Task: estimate the PBEsol result for YNi2SiGe (space group Pma2) ((2,2) superlattice).
Answer: E_form -0.8 eV per atom

Task: estimate the TASK result for PdNi3 intermetallic (space group P6_3/mmc).
Answer: magnetic moment 0.7 μB/atom
As measured, Ni0.75Pd0.25 (alloy, Fm-3m) has a saturation moment per atom of 0.59 μB.

Task: estimate the rev-vdW-DF2 result for TaSeS (space group P3m1) ((3,3) superlattice).
Answer: electronic density of states near the Fermi level (within about 0.4 eV) 0.655 states/eV per atom

Task: estimate the PBEsol+DMFT result for VCrPt2 (space group P4/mmm) (4 + 4 superlattice).
Answer: calculated band gap E_g 0.0 eV